compound	symmetry	system	functional	remark	result	lab value
cubic CoCu	Pm3̄m	-	DFT-PBE	-	D(E) averaged from about 0.2 eV below to about 0.2 eV above E_F 0.939 states/eV per atom; Fermi velocity averaged over the Fermi surface 3.017 10⁵ m/s; degree of spin polarisation around E_F -67.85 %; largest local magnetic moment (spin contribution) 1.501 Bohr magnetons; energy per atom referenced to the P6̄m2 structure 124.7 meV per atom	-
monoclinic PtSi₈Ti₆Zr	Pm	-	DFT (LDA)	-	D(E) averaged from about 0.4 eV below to about 0.4 eV above E_F 0.534 states/eV per atom	-
PtNiGe2	Pmn21	-1% biaxial strain in the (001) plane	r²SCAN+rVV10	-	D(E) averaged from about 0.2 eV below to about 0.2 eV above E_F 0.340 states/eV per atom	-
tetragonal AlN₂Sc	P4/mmm	-	GW (G0W0 from PBE)	-	calculated band gap 1.83 eV	-
hexagonal Mo₂N₃Zr	P6̄m2	-	DFT (r2SCAN)	-	D(E) averaged from about 0.4 eV below to about 0.4 eV above E_F 0.494 states/eV per atom	-
RuCoAl2	P4/mmm	-	vdW-DF-cx	-	formation energy -0.61 eV atom⁻¹	-
tetragonal AsBiRb₆	P4/mmm	at 6 GPa	DFT-PBE	-	atomic volume 32.6 A^3/atom	-
O3Br	-	sheet	DFT-PBEsol	-	ionization potential 8.12 eV	-
monoclinic C₂TaTi	C2/m	+2.25% uniaxial strain along [001], other dimensions held	DFT (r2SCAN)	-	nearest-neighbor distance averaged over all atoms 2.198 Å; minimum first-shell distance around C 2.193 Å; longest C–neighbour distance in the first coordination sphere 2.275 Å	-
orthorhombic Mo₂Si₁₀W₃	Fmmm	+1.2% shear strain between [100] and [001]	optB88-vdW	-	D(E) averaged from about 0.4 eV below to about 0.4 eV above E_F 0.115 states/eV per atom	-
tetragonal CaO₃Sn	P4mm	-	MACE-MPA-0+D3(BJ) (machine-learned potential)	-	atomic volume 13.5 A^3/atom	CaO3Sn (Pm-3m): volume 10.97 Å³/atom (diffraction)
hexagonal MoS₂Te₂W	P6̄m2	-	DFT-PBEsol	doubtful: it includes the strain energy of another functional's geometry	formation energy -0.47 eV atom⁻¹	-
ScSnSbSe4	-	sheet	DFT-PBE	doubtful	electron affinity (EA) 4.11 eV	-
AuAg3	Pmmn	-	DFT-PBEsol	-	atomic volume 16.7 A^3/atom	-
hexagonal GaS	P6̄m2	-1.5% biaxial strain in the (0001) plane	PBE+D3(BJ)	without LO-TO splitting	highest-frequency Γ mode without LO–TO splitting 369 cm-1	unstrained GaS (β, P63/mmc): highest zone-centre phonon 359.9 cm⁻¹ (298 K, A1g mode, Raman)
monoclinic NbS₈ScSr₄	C2/m	-	DFT-PBE	-	atomic volume 25.5 A^3/atom	-
Heusler Co₂MnSb	-	-	DFT (LDA)	-	net magnetization 1.40 μB/atom	-
MoWS4	-	sheet, +3% uniaxial strain in its plane, at right angles to a shortest lattice vector	DFT-PBE	-	hole effective mass m_h* harmonically averaged over directions 2.279 m₀; ΔE vs. the undeformed cell 9.747 meV per atom; uniaxial stress as force per unit width (positive for tension) 3.591 N/m	-
SnGeSe2	-	sheet, +1% uniaxial strain along a shortest lattice vector	rev-vdW-DF2	doubtful: the k-points may have missed a band edge, or a crossing of bands	calculated band gap 1.15 eV	-
NbWS3Se	P3m1	+2.4% biaxial strain in the (0001) plane, other dimensions held	PBE+D3(BJ)	-	nearest-neighbor distance averaged over all atoms 2.474 Å; minimum first-shell distance around Se 2.556 Å; longest Se–neighbour distance in the first coordination sphere 2.556 Å	-
tetragonal GeIrMo	P4/nmm	-	DFT-PBEsol	-	atomic volume 15.4 A^3/atom	-
orthorhombic MoO₆W	Amm2	-1% biaxial strain in the (001) plane	revPBE	-	atomic volume 14.7 A^3/atom	-
ZrNb2TaSi8	C222	-	DFT (r2SCAN)	-	atomic volume 15.0 A^3/atom	-
GeSe	-	two-dimensional structure, +1.5% biaxial strain in its plane	DFT-PBE	-	ionization potential 4.73 eV	-